DFT results

FePtPdNi [P2/m], +4.5% axial strain along [100] at fixed cross-section | r2SCAN+rVV10 | net magnetic moment 1.22 μB/atom
W6C5 [C2/m] | PET-OMat-S (machine-learned potential) | shear modulus (Hill average) 173.0 GPa | Young's modulus (Hill average) 445.2 GPa | Poisson's ratio (Hill average) 0.287 | longitudinal speed of sound in a polycrystal 6.036 km/s | transverse speed of sound in a polycrystal 3.298 km/s | elastic Debye temperature 491.8 K
zinc-blende AlP [F-43m], +1.5% biaxial strain parallel to (001) | r2SCAN | calculated smallest direct gap 3.657 eV; vs experiment: unstrained AlP (F-43m): smallest direct gap 3.62 eV (experimental value from Madelung's handbook)
MgAgCu [Imma], -1% uniaxial strain along [010] | PET-OMAD-S (machine-learned potential) | energy relative to the unstrained cell 0.519 meV/atom | uniaxial stress, positive in tension -1.037 GPa
Sn5Si3 [P-43m] | MACE-MPA-0 (machine-learned potential) (remark: without LO-TO splitting) | highest zone-center phonon frequency 292 cm-1
TlIn2P3 [P3m1] | PBE+D3(BJ) | volume 26.5 Å³/atom
LiOH [Cmcm] | PBE+D3(BJ) | lattice constant a 2.921 Å | lattice constant b 10.39 Å | lattice constant c 2.934 Å | density 1.786 g/cm³ | mean distance to the nearest neighbour 1.290 Å | shortest distance from Li to another atom 1.935 Å; vs experiment: LiOH (tetragonal, P4/nmm): density 1.45 g/cm³
SnO, 2D form, strained +2% along both in-plane axes | PBE | electron affinity 2.50 eV
Sn2HfGeSi2N8 [Pm], +1.6% equibiaxial strain in (001), other strain components zero | LDA | mean electron effective mass 0.31 m_e
Y5Ga2N7 [R3m] | PBEsol | volume 16.0 Å³/atom
In3Cu5O4 [C2] | PBEsol | bulk modulus 32 GPa
Al3As2Sb [P3m1], -4.5% equibiaxial strain in (11-20), other strain components zero | PET-OMat-S+D3(BJ) (machine-learned potential) | energy relative to the unstrained cell 53.83 meV/atom | mean in-plane stress, positive in tension -8.360 GPa